Computed values

MgTe₂O₅ (Pbcn) by PBE0 → volume per atom 14.6 Å³/atom; vs experiment: volume 14.44 Å³/atom (295 K, diffraction)
Zr2CdTl (P4/mmm) by DFT-r2SCAN → volume per atom 21.9 Å³/atom
Pt2AuZn (P4/mmm) by DFT-r2SCAN → volume per atom 15.3 Å³/atom
Pt₁₂Th₃Sm (P4/mmm) by DFT-r2SCAN → volume per atom 18.5 Å³/atom
BiSrSb (P2₁/m) by r2SCAN+rVV10 → volume per atom 32.6 Å³/atom
Ni₄CaO₆ (Cmcm) by r2SCAN+rVV10 → volume per atom 9.6 Å³/atom
CuLaTeS (P2₁/c) by r2SCAN+rVV10 → volume per atom 23.3 Å³/atom; vs experiment: volume 23.46 Å³/atom (153 K, diffraction)
InAuMgSe₃ (P1) by r2SCAN+rVV10 → volume per atom 26.6 Å³/atom
Zr2MoPd (Fm-3m) by DFT-r2SCAN → volume per atom 18.3 Å³/atom
Al₅Mn₃ (I4/mmm) by DFT-r2SCAN → volume per atom 14.1 Å³/atom
pyrochlore Sn₂Gd₂O₇ by DFT-r2SCAN → volume per atom 13.1 Å³/atom
Fe5Ni4 (I4/mmm) by DFT-r2SCAN → volume per atom 11.3 Å³/atom
MgZn4Te5 (I-4) by r2SCAN+rVV10 → volume per atom 29.1 Å³/atom
AgAlTeS (Cc) by r2SCANh → volume per atom 25.6 Å³/atom
hexagonal WC by DFT-r2SCAN → volume per atom 10.4 Å³/atom; vs experiment: volume 10.38 Å³/atom (diffraction)
BiHg₈ (P-1) by r2SCAN+rVV10 → volume per atom 26.4 Å³/atom
Ca3GaN3 (P63/m) by DFT-r2SCAN → volume per atom 16.0 Å³/atom
Pd₄Y (P4/m) by DFT-r2SCAN → volume per atom 16.7 Å³/atom
KDyC₂O₆ (C2/c) by r2SCAN+rVV10 → volume per atom 12.7 Å³/atom
Ba2TiOF6 (Cc) by DFT-r2SCAN → volume per atom 15.4 Å³/atom; vs experiment: volume 15.49 Å³/atom (diffraction)
MgNd₂Sb₄ (P-4m2) by r2SCAN+rVV10 → volume per atom 29.4 Å³/atom
Hf5Sn2 (Ibam) by r2SCAN+rVV10 → volume per atom 21.9 Å³/atom
SnPd₆Sb (P4/mmm) by DFT-r2SCAN → volume per atom 16.1 Å³/atom
HfPtSi (Pnma) by DFT-r2SCAN → volume per atom 16.0 Å³/atom; vs experiment: volume 15.91 Å³/atom (diffraction)
GaAgO₂ (Pna2₁) by r2SCAN+rVV10 → volume per atom 13.4 Å³/atom; vs experiment: volume 13.59 Å³/atom (293 K, diffraction)
Al₂WV₃C₂ (P3m1) by DFT-r2SCAN → volume per atom 12.2 Å³/atom
VTa₃Se₆ (P6₃22) by r2SCAN+rVV10 → volume per atom 19.9 Å³/atom
Sr4As2O (I4/mmm) by r2SCANh → volume per atom 27.4 Å³/atom
Pd₂TlSe₃ (P-3m1) by DFT-r2SCAN → volume per atom 23.6 Å³/atom
Ti₂Sr₅N₆ (C2/c) by HSE06+D3 → volume per atom 17.5 Å³/atom
Ga₂Te₃ (Cc) by DFT-r2SCAN → volume per atom 32.3 Å³/atom
GaPrO₃ (Pnma) by r2SCANh → volume per atom 11.6 Å³/atom